First-principles data

MACE-MPA-0 (machine-learned potential) gives Pd3Co5 in P-6m2 (+0.5% uniaxial strain along [0001]) an atomic volume of 12.8 A^3/atom. GGA-PBE gives Cr4MgO8 in F-43m (-1% biaxial strain in the (001) plane) an atomic volume of 11.0 A^3/atom. PET-OMAD-S (machine-learned potential) gives CuBr in Pa-3 (at 6 GPa) an atomic volume of 17.9 A^3/atom. As measured, CuBr (F-43m) at ambient pressure has a volume of 23.09 Å³/atom (diffraction). MACE-MPA-0 (machine-learned potential) gives Fe3RuW2 in Ama2 (-0.5% biaxial strain in the (010) plane) an atomic volume of 12.8 A^3/atom. SevenNet-l3i5 (machine-learned potential) gives Bh PtCo in P-6m2 an atomic volume of 13.7 A^3/atom. Experiment gives PtCo (P4/mmm) a volume of 13.34 Å³/atom (diffraction). DFT-LDA predicts that GaAlPAs in R3m (-1% biaxial strain in the (11-20) plane) has an atomic volume of 20.8 A^3/atom. PET-OMat-S (machine-learned potential) predicts that Os2RbO6 beta-pyrochlore (+2% biaxial strain in the (001) plane) has an atomic volume of 15.3 A^3/atom. In experiments on unstrained Os2RbO6 (Fd-3m), the volume is 14.37 Å³/atom (300 K, diffraction). GGA-PBE gives Na2CuNbO4 in P-6m2 an atomic volume of 13.8 A^3/atom.